PBEsol predicts that Ni1 Si1 V1 (F$\bar{4}$3m) has an a of 5.420 Å, a crystallographic density D$_x$ of 5.744 g/cm³, an avg. NN distance r$_{NN}$ of 2.347 Å, a shortest Si–neighbor distance in the first coordination shell of 2.347 Å and a maximum first-shell bond length around silicon of 2.347 Å.
MACE-MPA-0 (machine-learned potential) gives Cd2 Hg2 S3 Se1 (R3m) a lowest zone-centre optic mode frequency (negative when imaginary) of 20.71 cm⁻¹.
r²SCAN predicts that Ge1 Ni3 Ru1 Si3 (Pm) (remark: doubtful: it includes the strain energy of another functional's geometry) has an E$_f$ of -0.46 eV atom⁻¹.
PBE predicts that K2SbNbO6 (Fm-3m) has a compression modulus of 163 GPa.
MACE-MPA-0+D3(BJ) (machine-learned potential) gives As2 In3 Sb1 (Pm) a Hill-averaged shear modulus G$_H$ of 17.67 GPa, a Young's modulus (Voigt–Reuss–Hill average) of 47.48 GPa, a ν$_H$ of 0.343, a Vickers hardness H$_V$ from an empirical formula of 2.668 GPa, a longitudinal wave speed c$_L$ in a polycrystal of 3.647 km s⁻¹ and a speed of sound (shear waves, polycrystal) of 1.782 km s⁻¹.
GW (G0W0@PBE) predicts that 4H-SnS2 (P63mc) (-0.8% biaxial strain in the (0001) plane) (remark: doubtful: the step to a band edge, which was taken from another method's bands, may not hold here) has a calculated band-gap energy of 1.88 eV. In experiments on unstrained SnS2 (4-layer polytype, P63mc), the band gap is 2.22 eV (optical absorption).
PET-OMat-S (machine-learned potential) gives Fe3 Mo3 Si6 Zr1 (Cmm2) (remark: not the ground state) a mean atomic volume of 14.3 A^3/atom.
PBE predicts that Cu1 Ga1 O8 W2 (P2) (-4.5% (001) biaxial strain) has an effective mass of electrons of 1.12 m0.
LAK predicts that stishovite (silica) has a mean atomic volume of 7.9 A^3/atom. In experiments on it, the volume is 7.77 Å³/atom (diffraction).
PBEsol predicts that Al1 Ga1 Sb2 (P$\bar{4}$m2) has a mean atomic volume of 29.0 A^3/atom.
optB86b-vdW predicts that Co1 Ge4 Ni2 Ru1 (Pm) has an electronic DOS in a window of about ±0.4 eV centered on the Fermi energy of 0.424 states/eV per atom.
optB86b-vdW gives NbVO4 (Cmmm) (remark: not the ground state; doubtful) an electronic DOS in a window of about ±0.4 eV centered on the Fermi energy of 0.676 states/eV per atom.
PET-MAD-S 1.6 (machine-learned potential) gives Ag2 Al1 In1 Te4 (I$\bar{4}$) (+1.6% (001) biaxial strain) a mean atomic volume of 32.6 A^3/atom.
BLYP gives Cr1 Ni1 Te2 (R3m) (remark: doubtful) an electronic DOS in a window of about ±0.2 eV centered on the Fermi energy of 0.859 states/eV per atom, a Fermi velocity averaged over the Fermi surface of 3.218 10⁵ m/s, a spin polarization near the Fermi level of 59.39 % and a largest local spin magnetic moment μ$_{spin}$ of 3.794 μ_B.
r²SCAN gives Mo1 O12 W3 (P4/mmm) (+2.4% (110) biaxial strain) a calculated band-gap energy of 0.45 eV.
PET-MAD-S 1.6 (machine-learned potential) gives CsGeFI2 (P4/mmm) a Hill-averaged shear modulus G$_H$ of 14.53 GPa, a Young's modulus (Voigt–Reuss–Hill average) of 36.88 GPa, a c$_{11}$ of 51.67 GPa, a c$_{12}$ of 6.70 GPa, a c$_{13}$ of 13.89 GPa and a c$_{33}$ of 72.85 GPa.